Computed values

Ge₂STe₃ (Cm), lattice fixed to that of Si₂STe₃ by HISS => theoretical band gap 0.8 eV
Al4P2AsSb (Amm2) by GGA-PBEsol => longitudinal speed of sound in a polycrystal 6.137 km/s, transverse speed of sound in a polycrystal 3.433 km/s, elastic Debye temperature 400.0 K
GaAlN₂ (R3̄m) by r²SCAN => lowest optical phonon at the zone centre (negative if imaginary) 191.4 cm⁻¹, mean lattice thermal conductivity at 300 K 20.92 W/(m K), lattice thermal conductivity along the c axis at 300 K 21.55 W/(m K), mean lattice thermal conductivity at 300 K with a single isotope of each element 21.09 W/(m K)
Ca₂NiPtIn₄ (Amm2) by r²SCAN => density of states within about 0.2 eV of the Fermi level 0.394 states/eV per atom
SrBr₃ (P1̄) by PBEsol+D3 => theoretical smallest direct gap 1.863 eV
ZrRu₄Al₃ (P4/mmm) by r²SCAN => formation energy -0.7 eV per atom
HfAuGa (F4̄3m) by LMBJ => hole mass (harmonic mean over directions) 0.730 m_e
Eu4SSe2Te (Cmmm) by LDA => net magnetic moment 3.5 μB per atom
CsI2Cl (R-3m) by LDA => theoretical band gap 1.3 eV
Ba₃Sc₂Cu₂O₅S₂ (I4/mmm), under uniaxial strain of -1.5% in the [001] direction by r²SCAN+D3(BJ)-ATM (remark: without LO-TO splitting) => highest zone-center phonon frequency 731 cm⁻¹
Mg₂Hg₂SSe₃ (P3m1) by GGA-PBEsol => formation energy -0.7 eV per atom
Ta₅W₂ (R3̄m) by EAM (force field) => bulk modulus 219 GPa
Ti4MoCu3 (P4/mmm) by EAM (force field) => lowest optical phonon at the zone centre (negative if imaginary) 88.97 cm⁻¹
cobalt monoboride (CoB) (Pnma), +1.6% (001) biaxial strain, out-of-plane dimension fixed by r²SCAN (remark: without LO-TO splitting) => highest zone-center phonon frequency 691 cm⁻¹
Zn5S2SeTe2 (R3m) by r²SCAN => hole mass (harmonic mean over directions) 0.312 m_e
Al₂B₃N₅ (I4̄m2), pressure: 5 GPa by PET-OMat-S (machine-learned potential) => volume 8 Å³ per atom
Cd₄SSe₂Te (I4̄2m) by PET-MAD-S 1.6+D3(BJ) (machine-learned potential) => volume 29 Å³ per atom
SrGe2Br6 (C2/m) by r²SCAN+rVV10 => hole mass (harmonic mean over directions) 1.163 m_e
lanthanum(II) bromide (LaBr₂) (R3m), (0001) plane strained biaxially by -1.2% by r²SCAN+D3(BJ) => mean Fermi velocity 1.108 10⁵ m/s, energy relative to the unstrained cell 1.556 meV/atom, mean in-plane stress, positive in tension -0.692 GPa
ScRhZn4 (F-43m), -1.2% uniaxial strain along [001] by sX-LDA => theoretical smallest direct gap 0.639 eV
Ca3S2Se (P-3m1) by PET-OMat-S (machine-learned potential) => shear modulus (Hill average) 36.17 GPa, Young's modulus (Hill average) 88.59 GPa, elastic constant C11 99.38 GPa, elastic constant C12 28.21 GPa, elastic constant C13 33.20 GPa, elastic constant C33 94.74 GPa
Ni2AuAl (P4/mmm) by HSE => elastic constant C13 151.7 GPa, elastic constant C33 257.2 GPa, elastic constant C44 125.8 GPa, Poisson's ratio (Hill average) 0.291, longitudinal speed of sound in a polycrystal 5.210 km/s, transverse speed of sound in a polycrystal 2.829 km/s
lanthanum gallium oxide (LaGaO₃) (P6₃/mmc) by GGA-PBEsol => volume 14 Å³ per atom [observed: LaGaO3 (Pnma): volume = 11.74 Å³/atom (diffraction)]
HfRu₂B₂ (I4/mmm) by r²SCAN+rVV10 => density of states within about 0.2 eV of the Fermi level 0.571 states/eV per atom
Pb₅SnSe₆ (P3̄m1) by GGA-PBEsol => theoretical band gap 0.0 eV
Ag₂CdPbS₂Se₂ (Fmm2) by HSE => volume 27 Å³ per atom
In₂AlGaP₃As (Cm), (010) plane strained biaxially by -1% by r²SCAN => static dielectric constant 12
K₂CaZrS₄ (P2/m) by LDA => transverse speed of sound in a polycrystal 3.319 km/s, elastic Debye temperature 384.2 K
ScInSe₂ (P6₃/mmc), (0001) plane strained biaxially by -2% by r²SCAN (remark: without LO-TO splitting) => highest zone-center phonon frequency 308 cm⁻¹
Mn₂AlGe (I4mm), under uniaxial strain of +2% in the [110] direction by r²SCAN => mean Fermi velocity 2.034 10⁵ m/s, energy relative to the unstrained cell 4.195 meV/atom, uniaxial stress, positive in tension 5.101 GPa
B₄AsP₃ (P4̄3m) by r²SCAN => bulk modulus 163 GPa
Ca2Ag3La (P4/mmm) by r²SCAN => density of states within about 0.2 eV of the Fermi level 0.791 states/eV per atom, Drude plasma energy (mean over directions) 4.604 eV, Drude plasma energy (in the basal plane) 4.829 eV, Drude plasma energy (along c) 4.120 eV, resistivity times mean free path, ρλ (mean over directions) 12.88 10⁻¹⁶ Ω m², resistivity times mean free path, ρλ (in the basal plane) 11.95 10⁻¹⁶ Ω m²